compound, symmetry, case, measured, method, remark, computed lowest direct bandgap [eV]
MoO3, Cmcm, -2.4% uniaxial strain along [001], "MoO3 (orthorhombic alpha-MoO3, Pnma): smallest direct gap 3.2 eV (nanostructure, diffuse reflectance spectroscopy)", DFT (LDA), doubtful: the gap is so narrow that the bands may be crossed or inverted, 0.822
BaSrZr₂O₆, Amm2, -, -, DFT-PBEsol, -, 3.360
ZrSi₂N₄, Cc, -, -, PBE0@PBE, -, 3.968
Ga₃Al₃P₂As₄, P3m1, [11̄00]–[0001] shear strain: +2.25%, -, GLLB-SC, -, 1.791
SnGeSi₆, P4̄2m, +0.75% strain applied along the [110] axis, -, WC, -, 0.147
magnesium metatitanate, I4/mcm, cell parameters taken from MgHfO₃, unstrained MgTiO3 (R-3): band gap 3.7 eV (298 K), DFT-HSE06, -, 3.443
BaHfTi₂O₇, Imma, at 4 GPa, -, optB88-vdW, -, 2.627
orthorhombic tridymite (SiO2), C2221, -, "SiO2 (P42/mnm): optical gap 8.75 eV (single crystal, 290 K, optical absorption threshold)", TPSS, -, 5.835